{"formula": "orthorhombic Ba2Co2Pd3Al4", "sg": "Cmce, No. 64", "xc": "DFT-PBE", "lattice constant a [Å]": 10.38, "lattice constant b [Å]": 14.30, "lattice constant c [Å]": 5.911}
{"formula": "monoclinic Ce2Cl3Br3", "sg": "Pm, No. 6", "case": "-3.6% uniaxial strain along [010]", "xc": "DFT-PBE", "lattice constant a [Å]": 7.859, "lattice constant b [Å]": 4.156, "lattice constant c [Å]": 8.177, "density [g/cm³]": 4.426, "mean distance to the nearest neighbour [Å]": 2.922, "shortest distance from Cl to its first shell of neighbours [Å]": 2.854}
{"formula": "trigonal WMoSe3Te", "sg": "P3m1, No. 156", "case": "-0.8% uniaxial strain along [0001]", "xc": "PBE+D3(BJ)", "lattice constant a [Å]": 3.333, "lattice constant c [Å]": 12.91, "density [g/cm³]": 8.616, "mean distance to the nearest neighbour [Å]": 2.565, "shortest distance from Mo to its first shell of neighbours [Å]": 2.527, "longest distance from Mo to its first shell of neighbours [Å]": 2.701}
{"formula": "alpha-SnO", "sg": "P4/nmm", "case": "+1.5% biaxial strain in the (001) plane", "xc": "PBE+D3(BJ)", "lattice constant a [Å]": 3.895, "lattice constant c [Å]": 4.709, "density [g/cm³]": 6.263, "mean distance to the nearest neighbour [Å]": 2.256, "shortest distance from Sn to its first shell of neighbours [Å]": 2.256, "longest distance from Sn to its first shell of neighbours [Å]": 2.256, "experimental value": "unstrained SnO (P4/nmm): a = 3.849, c = 4.894 Å (296 K, diffraction); unstrained SnO (tP4, P4/nmm): density = 6.45 g/cm³"}
{"formula": "orthorhombic Ti3Mo5N8", "sg": "Pmm2, No. 25", "xc": "DFT (r2SCAN)", "lattice constant a [Å]": 2.863, "lattice constant b [Å]": 11.17, "lattice constant c [Å]": 4.944, "density [g/cm³]": 7.725, "mean distance to the nearest neighbour [Å]": 2.145, "shortest distance from Ti to its first shell of neighbours [Å]": 2.134}
{"formula": "tetragonal RbKO", "sg": "P4/nmm, No. 129", "xc": "DFT-PBEsol", "lattice constant a [Å]": 4.611, "lattice constant c [Å]": 6.633, "density [g/cm³]": 3.310, "mean distance to the nearest neighbour [Å]": 2.551}
{"formula": "rhombohedral Sm2Cr15Ga2C3", "sg": "R-3m, No. 166", "xc": "DFT-PBE", "lattice constant a [Å]": 8.772, "lattice constant c [Å]": 12.69}
{"formula": "monoclinic Ag3Au2InSn2", "sg": "Pm, No. 6", "xc": "DFT (r2SCAN)", "lattice constant a [Å]": 5.676, "lattice constant b [Å]": 4.169, "lattice constant c [Å]": 7.116, "density [g/cm³]": 10.71, "mean distance to the nearest neighbour [Å]": 2.831, "β of the conventional cell [°]": 99.94}
{"formula": "rhombohedral CaZrPd4Bi2", "sg": "R-3m, No. 166", "case": "+1.5% biaxial strain in the (0001) plane", "xc": "DFT-PBEsol", "lattice constant a [Å]": 4.840, "lattice constant c [Å]": 23.64, "density [g/cm³]": 10.13, "mean distance to the nearest neighbour [Å]": 2.767, "shortest distance from Bi to its first shell of neighbours [Å]": 2.782, "longest distance from Bi to its first shell of neighbours [Å]": 3.474}
{"formula": "cubic Mo2Co", "sg": "Fm-3m, No. 225", "case": "at 6 GPa", "xc": "DFT (LDA)", "lattice constant a [Å]": 5.589, "density [g/cm³]": 9.543, "mean distance to the nearest neighbour [Å]": 2.420, "shortest distance from Mo to its first shell of neighbours [Å]": 2.420, "longest distance from Mo to its first shell of neighbours [Å]": 2.420, "change in volume [%]": -2.332}
{"formula": "Ge7Sn", "sg": "P3m1", "xc": "DFT-PBE", "lattice constant a [Å]": 4.154, "lattice constant c [Å]": 13.61, "density [g/cm³]": 5.121, "mean distance to the nearest neighbour [Å]": 2.517, "shortest distance from Sn to its first shell of neighbours [Å]": 2.607, "longest distance from Sn to its first shell of neighbours [Å]": 2.692}
{"formula": "monoclinic Al4B3P7", "sg": "Cm, No. 8", "case": "+0.5% biaxial strain in the (001) plane", "xc": "DFT-PBE", "lattice constant a [Å]": 16.00, "lattice constant b [Å]": 3.570, "lattice constant c [Å]": 8.848, "density [g/cm³]": 2.543, "mean distance to the nearest neighbour [Å]": 2.118, "shortest distance from Al to its first shell of neighbours [Å]": 2.300}
{"formula": "monoclinic WTi3Si4", "sg": "Pm, No. 6", "xc": "DFT-PBE", "lattice constant a [Å]": 4.964, "lattice constant b [Å]": 3.687, "lattice constant c [Å]": 6.421, "density [g/cm³]": 6.215, "mean distance to the nearest neighbour [Å]": 2.477, "β of the conventional cell [°]": 90.65}
{"formula": "tetragonal HfZr2GeO8", "sg": "P-4m2, No. 115", "xc": "DFT-PBEsol", "lattice constant a [Å]": 3.513, "lattice constant c [Å]": 10.51, "density [g/cm³]": 7.194, "mean distance to the nearest neighbour [Å]": 2.008}
{"formula": "hexagonal GeSb4Te7", "sg": "P-3m1", "case": "-1% biaxial strain in the (0001) plane", "xc": "rVV10", "lattice constant a [Å]": 4.334, "lattice constant c [Å]": 24.20, "density [g/cm³]": 6.128, "mean distance to the nearest neighbour [Å]": 3.062, "shortest distance from Ge to its first shell of neighbours [Å]": 3.043, "longest distance from Ge to its first shell of neighbours [Å]": 3.043, "experimental value": "unstrained GeSb4Te7 (hexagonal, P-3m1): a = 4.21, c = 23.65 Å; unstrained GeSb4Te7 (trigonal, P-3m1): density = 6.503 g/cm³ (calculated from lattice parameters)"}
{"formula": "Cs2VGe3O9", "sg": "P63/m", "xc": "PBE+U", "lattice constant a [Å]": 7.293, "lattice constant c [Å]": 10.48}
{"formula": "monoclinic Al4P3As", "sg": "Cm, No. 8", "xc": "DFT (r2SCAN)", "lattice constant a [Å]": 12.95, "lattice constant b [Å]": 3.905, "lattice constant c [Å]": 6.763, "density [g/cm³]": 2.720, "mean distance to the nearest neighbour [Å]": 2.377, "β of the conventional cell [°]": 100.0}
{"formula": "orthorhombic Y3Fe5Ge", "sg": "Imma, No. 74", "xc": "DFT-PBE", "lattice constant a [Å]": 6.695, "lattice constant b [Å]": 12.90, "lattice constant c [Å]": 7.393}
{"formula": "monoclinic Ta5C3Si2", "sg": "C2/m, No. 12", "case": "at 3 GPa", "xc": "DFT (LDA)", "lattice constant a [Å]": 5.393, "lattice constant b [Å]": 3.119, "lattice constant c [Å]": 15.08, "density [g/cm³]": 13.15, "mean distance to the nearest neighbour [Å]": 2.257, "mean distance from the Ta site to its first shell of neighbours [Å]": 2.178}
{"formula": "hexagonal SbTaBi2I2", "sg": "P-6m2, No. 187", "xc": "PBE+D3(BJ)", "lattice constant a [Å]": 3.602, "lattice constant c [Å]": 15.18, "density [g/cm³]": 9.485, "mean distance to the nearest neighbour [Å]": 3.075}
{"formula": "CrPdOSe", "sg": "Pm", "case": "+1.5% uniaxial strain along [100]", "xc": "DFT (LDA)", "lattice constant a [Å]": 5.202, "lattice constant b [Å]": 3.029, "lattice constant c [Å]": 7.118, "density [g/cm³]": 7.731, "mean distance to the nearest neighbour [Å]": 2.058, "shortest distance from O to its first shell of neighbours [Å]": 1.934}
{"formula": "Fe2PtNi", "sg": "Pmmm", "xc": "DFT-PBEsol", "lattice constant a [Å]": 2.613, "lattice constant b [Å]": 3.614, "lattice constant c [Å]": 5.151, "density [g/cm³]": 12.48, "mean distance to the nearest neighbour [Å]": 2.481}
{"formula": "zinc-blende SiGe", "sg": "F-43m", "xc": "DFT-PBE", "lattice constant a [Å]": 5.613, "density [g/cm³]": 3.784, "mean distance to the nearest neighbour [Å]": 2.430}
{"formula": "B2 MgAg", "sg": "Pm-3m", "xc": "DFT-PBE", "lattice constant a [Å]": 3.334, "density [g/cm³]": 5.924, "mean distance to the nearest neighbour [Å]": 2.887, "shortest distance from Mg to its first shell of neighbours [Å]": 2.887, "longest distance from Mg to its first shell of neighbours [Å]": 2.887, "experimental value": "a = 3.302 Å (diffraction), density = 6.05 g/cm³ (beta', single crystal, 250 K)"}
{"formula": "NbW2MoS8", "sg": "P3m1", "case": "-0.8% biaxial strain in the (0001) plane", "xc": "PBE+D3(BJ)", "lattice constant a [Å]": 3.162, "lattice constant c [Å]": 24.09, "density [g/cm³]": 6.474, "mean distance to the nearest neighbour [Å]": 2.414, "shortest distance from S to its first shell of neighbours [Å]": 2.401, "longest distance from S to its first shell of neighbours [Å]": 2.437}
{"formula": "monoclinic Al3InN4", "sg": "Cm, No. 8", "case": "-0.75% uniaxial strain along [010]", "xc": "DFT (r2SCAN)", "lattice constant a [Å]": 11.79, "lattice constant b [Å]": 3.178, "lattice constant c [Å]": 5.587, "density [g/cm³]": 4.518, "mean distance to the nearest neighbour [Å]": 1.914, "shortest distance from In to its first shell of neighbours [Å]": 2.080}
{"formula": "trigonal NiPtAsI", "sg": "P3m1, No. 156", "case": "at 2 GPa", "xc": "DFT-PBE", "lattice constant a [Å]": 3.801, "lattice constant c [Å]": 6.255, "density [g/cm³]": 9.667, "mean distance to the nearest neighbour [Å]": 2.568, "shortest distance from I to its first shell of neighbours [Å]": 2.699, "longest distance from I to its first shell of neighbours [Å]": 2.699}
{"formula": "TaNbW2Se8", "sg": "Pmm2", "case": "-1.6% biaxial strain in the (010) plane", "xc": "rev-vdW-DF2", "lattice constant a [Å]": 3.319, "lattice constant b [Å]": 13.04, "lattice constant c [Å]": 5.758, "density [g/cm³]": 8.488, "mean distance to the nearest neighbour [Å]": 2.563, "shortest distance from Ta to its first shell of neighbours [Å]": 2.573}
{"formula": "trigonal In2Ga2Se3Te", "sg": "P3m1, No. 156", "xc": "PBE+D3(BJ)", "lattice constant a [Å]": 3.969, "lattice constant c [Å]": 16.45, "density [g/cm³]": 5.428, "mean distance to the nearest neighbour [Å]": 2.605}
{"formula": "NiFe", "sg": "P-6m2", "xc": "DFT-PBEsol", "lattice constant a [Å]": 2.472, "lattice constant c [Å]": 4.057, "density [g/cm³]": 8.857, "mean distance to the nearest neighbour [Å]": 2.472, "shortest distance from Ni to another atom [Å]": 2.472, "experimental value": "NiFe (tetrataenite, P4/mmm): density = 8.28 g/cm³"}
{"formula": "monoclinic PtPdNi2", "sg": "C2/m, No. 12", "case": "-2% uniaxial strain along [100]", "xc": "DFT-PBEsol", "lattice constant a [Å]": 8.319, "lattice constant b [Å]": 2.675, "lattice constant c [Å]": 4.651, "density [g/cm³]": 13.65, "mean distance to the nearest neighbour [Å]": 2.552, "shortest distance from Pd to its first shell of neighbours [Å]": 2.556}
{"formula": "rhombohedral InGaO3", "sg": "R-3, No. 148", "case": "-1% biaxial strain in the (0001) plane", "xc": "DFT-PBE", "lattice constant a [Å]": 5.245, "lattice constant c [Å]": 14.42, "density [g/cm³]": 6.745, "mean distance to the nearest neighbour [Å]": 2.000, "shortest distance from O to its first shell of neighbours [Å]": 1.969, "longest distance from O to its first shell of neighbours [Å]": 2.301}